A sheet of ZrSSe was studied in PBE, where its min. optical phonon freq. at Γ (imag. as negative) equals 104.9 cm-1. Within SevenNet-l3i5 (machine-learned potential), orthorhombic W2CoPt (space group Pmm2, No. 25) is found to have a min. optical phonon freq. at Γ (imag. as negative) of 28.07 cm-1. wurtzite AlN (space group P6_3mc, No. 186) (+2.4% biaxial strain in the (11-20) plane) was studied in PBE+D3(BJ), where its min. optical phonon freq. at Γ (imag. as negative) equals 227.3 cm-1. tetragonal FePd2Ni3 (space group P4mm, No. 99) was studied in MACE-MPA-0 (machine-learned potential), where its min. optical phonon freq. at Γ (imag. as negative) equals 88.91 cm-1. Within r2SCAN+D3(BJ), YPaO4 (space group I41/amd) is found to have a min. optical phonon freq. at Γ (imag. as negative) of 139.9 cm-1, an orientationally averaged electronic relative permittivity εr,∞ of 5.010, an orientationally averaged refractive index in the long-wavelength limit of 2.238 and a ne − no of 0.049. Within PBEsol, orthorhombic ordered Sc0.5Al0.5N (space group Pna2_1, No. 33) (-2.25% biaxial strain in the (100) plane, other dimensions held) is found to have a min. optical phonon freq. at Γ (imag. as negative) of 128.5 cm-1, an orientationally averaged electronic relative permittivity εr,∞ of 5.973 and an orientationally averaged refractive index in the long-wavelength limit of 2.444. orthorhombic BaPbSn2O6 (space group Amm2, No. 38) (+1% biaxial strain in the (001) plane, other dimensions held) was studied in PBEsol, where its min. optical phonon freq. at Γ (imag. as negative) equals -39.27 cm-1. Within PET-OMat-S (machine-learned potential), orthorhombic AuCdPb8 (space group C222, No. 21) is found to have a min. optical phonon freq. at Γ (imag. as negative) of 17.30 cm-1. Within PET-OMat-S (machine-learned potential), monoclinic TiNbVSi6 (space group P2, No. 3) is found to have a min. optical phonon freq. at Γ (imag. as negative) of 137.8 cm-1. In experiments on GeO2 (P42/mnm), the electronic permittivity is 4.4 (along c). GeO2 (space group P43212) was studied in PBE, where its min. optical phonon freq. at Γ (imag. as negative) equals 66.84 cm-1 and its orientationally averaged electronic relative permittivity εr,∞ equals 2.901. monoclinic ordered Mg0.25Cd0.25Zn0.5S (space group Pm, No. 6) was studied in PET-OMAD-S+D3(BJ) (machine-learned potential), where its min. optical phonon freq. at Γ (imag. as negative) equals 44.47 cm-1. Within Buckingham (force field), TiO2-B (at 2 GPa) is found to have a min. optical phonon freq. at Γ (imag. as negative) of 153.3 cm-1.